Computed values

* chalcopyrite copper indium diselenide (space group I-42d), (110) facet, 6.1 Å film: DFT-PBEsol surface energy σ 0.39 J/m²
* monoclinic Y2TaNbO8 (space group C2): DFT-PBEsol static dielectric constant κ 20.0
* trigonal Si4Ge2CSn (space group P3m1): GFN1-xTB (tight binding) V/N 20.2 A^3/atom
* monoclinic TaMoS4 (space group C2/m), isolated sheet, 1 layer: r²SCAN+D3(BJ) average nearest-neighbor distance 2.425 Å, thickness between the outermost atoms 3.107 Å, lattice parameter a 3.266 Å, unit-cell parameter b 5.664 Å
* CoNiPtSi6 (space group Imm2): SevenNet-l3i5 (machine-learned potential) B_0 150 GPa
* trigonal scandium oxide (space group P-3m1): DFT-PBE theoretical direct band gap 3.922 eV; vs measured: Sc2O3 (Ia-3): band gap = 5.7 eV
* ZrTaSnSe4S2, isolated sheet: DFT-PBE work function 5.45 eV
* θ-TaN (space group P-6m2): DFT-PBEsol lattice parameter a 2.924 Å, cell parameter along the c axis 2.871 Å; vs measured: a = 2.934, c = 2.883 Å (powder XRD refinement)
* orthorhombic Co2NiCu2 (space group Immm), (001) facet, 18.6 Å film: DFT (r2SCAN) (remark: doubtful: it includes the strain energy of another functional's geometry) surface energy σ 2.76 J/m²
* orthorhombic InGaAlAs3 (space group Imm2): DFT-PBEsol (remark: doubtful: the gap is so narrow that the bands may be inverted) directionally averaged hole effective mass (harmonic mean) 0.047 m₀
* Mn2AlB2 MAB phase (space group Cmmm): DFT-PBE lattice parameter a 2.893 Å, unit-cell parameter b 11.07 Å, cell parameter along the c axis 2.829 Å; vs measured: a = 2.921, b = 11.071, c = 2.897 Å (single crystal, 296 K, single-crystal X-ray diffraction, on the paper's own axes)
* Ge2SSe (space group P21/m), sheet, 3 layers: DFT (LDA) theoretical direct band gap 0.779 eV; vs measured: bulk Ge2SSe (alloy, Pnma): smallest direct gap = 1.38 eV (polarised absorption and photoreflectance)
* rhombohedral Hf2CoAuSn2 (space group R3m), neutral Hf-site vacancy (4-fold site), 24-atom cell, from the pure elements: DFT (LDA) (remark: doubtful: it includes the strain energy of another functional's geometry) formation energy E_f 3.88 eV
* α-cristobalite silica: DFT-PBEsol lattice parameter a 5.017 Å; vs measured: a = 4.973, c = 6.927 Å (low cristobalite, from used silica brick, X-ray diffraction)
* CdI2-type hafnium disulfide: DFT (LDA) theoretical direct band gap 1.685 eV
* hexagonal WMoS4 (space group P-6m2), In at the Mo position, under +3% of biaxial strain in the (0001) plane, 1 in 4: PBE+D3(BJ) lattice parameter a 3.245 Å, cell parameter along the c axis 11.94 Å, avg. dopant–NN distance (6 neighbors) 2.549 Å, atomic volume change ΔΩ/Ω_0 -0.452 %
* gallium nitride, neutral Ga-site vacancy, 36-atom cell, N-rich: DFT-PBE (remark: doubtful: it includes the strain energy of another functional's geometry) formation energy E_f 6.68 eV
* hexagonal Ti5Ge3 (space group P6_3/mcm), neutral native Ti interstitial, 32-atom cell: DFT-PBE density of states N(E) averaged over approximately E_F ± 0.4 eV 0.791 states/eV per atom
* monoclinic InGa3Se4 (space group Cm), isolated sheet, 2 layers: rev-vdW-DF2 effective mass of electrons 0.14 m₀
* tetragonal cadmium chromium selenide (space group I4_1/amd), Al at the Cd position, 1 in 4: DFT (r2SCAN) (remark: doubtful: the moment doesn't fit the electron count, so bands are partly filled on this k-mesh) cell spin magnetic moment 24.89 Bohr magnetons, highest spin moment of any atom 3.264 Bohr magnetons
* orthorhombic HfTa2C3 (space group Cmcm), (001) facet, 4.5 Å film: rev-vdW-DF2 work function 3.41 eV
* monoclinic La2Cl3Br3 (space group Pm): DFT-PBEsol formation enthalpy -2.35 eV/atom
* orthorhombic titanium monosilicide (space group Cmmm), (010) facet, 12.3 Å film: DFT (LDA) work function 3.85 eV
* L12 Fe3Ga (space group Pm-3m), (111) surface, 4.2 Å film: DFT-PBEsol surface energy σ 2.16 J/m²
* orthorhombic HfWO4 (space group Cmmm), (010) facet, 13.9 Å film: PET-OMAD-S (machine-learned potential) surface energy σ 1.03 J/m²
* CoCu (space group P-6m2): DFT-PBE (remark: without LO-TO splitting) maximum zone-center phonon frequency (no LO-TO splitting) 260 cm⁻¹
* orthorhombic silicon diselenide (space group Ibam), neutral Se antisite on the Si site, 36-atom cell, Se-rich: r²SCAN+D3(BJ)-ATM (remark: doubtful: it includes the strain energy of another functional's geometry) formation energy E_f 1.66 eV
* monoclinic Cd5S3Se2 (space group Cm), neutral Cd-site vacancy (site 1 of 5), 30-atom cell, from the pure elements: DFT (r2SCAN) formation energy E_f 4.34 eV
* rhombohedral PbAs2Se2Te2 (space group R-3m), isolated sheet, 2 layers: DFT (LDA) effective mass of electrons 0.08 m₀
* cubic CsK3Na4Se4 (space group P-43m): DFT (r2SCAN) V/N 34.3 A^3/atom
* rhombohedral BiSbSe2Te (space group R3m), isolated sheet, 3 layers: optB88-vdW theoretical direct band gap 0.537 eV; vs measured: bulk BiSbSe2Te (alloy, R-3m): band gap = 0.16 eV (300 K, onset of infrared transmittance)
* NiAs-type ScTe (space group P63/mmc), (10-10) surface, 14.0 Å film: DFT-PBEsol work function 3.77 eV